Computed values

With LDA, we obtain for In4SbAsP2 (P-42m) an atomic volume of 27.7 Å³ per atom. With AM05, we obtain for cubic strontium stannate an atomic volume of 13.5 Å³ per atom. Experimentally, SrSnO3 (Pnma) has a volume of 13.07 Å³/atom (diffraction). Calculations on alpha-molybdenum digermanide with PET-MAD-S 1.6 (machine-learned potential) yield an atomic volume of 15.6 Å³ per atom. In the lab, MoGe2 (Pnma) shows a volume of 15.65 Å³/atom (diffraction). With SevenNet-l3i5 (machine-learned potential), we obtain for tetragonal zirconia an atomic volume of 11.7 Å³ per atom. Measurements on it find a volume of 11.13 Å³/atom (diffraction). With GGA-PBE, we obtain for MoCu2Al (P4/mmm) an atomic volume of 13.5 Å³ per atom. With PET-OMAD-S+D3(BJ) (machine-learned potential), we obtain for hafnium disulfide (P6_3mc) an atomic volume of 20.6 Å³ per atom. With GGA-PBE, we obtain for In3Sn (I4/mmm) an atomic volume of 27.7 Å³ per atom. Calculations on Cd3HgTe4 (P-43m) with RPBE yield an atomic volume of 38.1 Å³ per atom.